DFT results

| Compound | Symmetry | System | Functional | Calculated VBM–CBM gap [eV] | expt. |
|---|---|---|---|---|---|
| FeB-type HfSi | - | +3% shear, axes [010] and [100] | LDA | 0.00 | - |
| lithium niobate-type GeO$_3$Zn | - | biaxially strained by +2% in the (0001) plane, cell otherwise fixed | GGA-PBE | 1.33 | - |
| cubic perovskite HfO$_3$Sr | - | uniaxially strained by -1.6% along [110] | optB88-vdW | 3.80 | unstrained HfO3Sr (cubic perovskite, Pm-3m): band gap 6.1 eV |
| Ta2Nb2AsBi3 | C2 | +2% biaxial strain in the (001) plane | r²SCAN | 0.00 | - |
| ordered Ge$_{0.5}$Si$_{0.5}$C | P6$_3$mc, #186 | - | GW (G0W0@PBE) | 3.06 | - |
| ordered Ga$_{0.25}$Al$_{0.75}$N | P$\bar{4}$m2, #115 | (110) biaxial strain, ε = -2.4% | GGA-PBEsol | 2.99 | Ga0.25Al0.75N (alloy, wurtzite, P63mc): band gap 5.25 eV (film, 300 K, deep-UV photoluminescence) |
| CuSbTe$_2$ | R$\bar{3}$m, #166 | - | r2SCAN+D3(BJ)-ATM+SOC | 0.00 | - |
| ordered Sn$_{0.4}$Si$_{0.6}$ | Imm2, #44 | (100) biaxial strain, ε = -1% | LDA | 0.00 | - |
| B6N5P | R32 | at 4 GPa | rev-vdW-DF2 | 1.63 | - |
| TiO2 | P3221 | - | HSE06 | 4.91 | TiO2 (phase not stated): band gap 3.2 eV (bulk) |
| Sn2ZrTiO6 | P4mm | - | HSE06 | 2.13 | - |
| Sb$_2$Se$_2$Te | R$\bar{3}$m, #166 | (0001) biaxial strain, ε = +1% | GW (G0W0@PBE) | 0.29 | - |
| AlGaInN$_3$ | Imm2, #44 | - | GGA-PBE | 1.13 | - |
| tetragonal TlInSe2 | I4/mcm | - | HSE06 | 1.21 | band gap 1.1 eV |
| Cd$_6$SeTe$_5$ | P31m, #157 | (0001) biaxial strain, ε = +1.6% | GGA-PBE | 0.49 | - |
| Co$_7$Ge$_7$PtSi | Cm, #8 | (010) biaxial strain, ε = -2% | RPBE | 0.00 | - |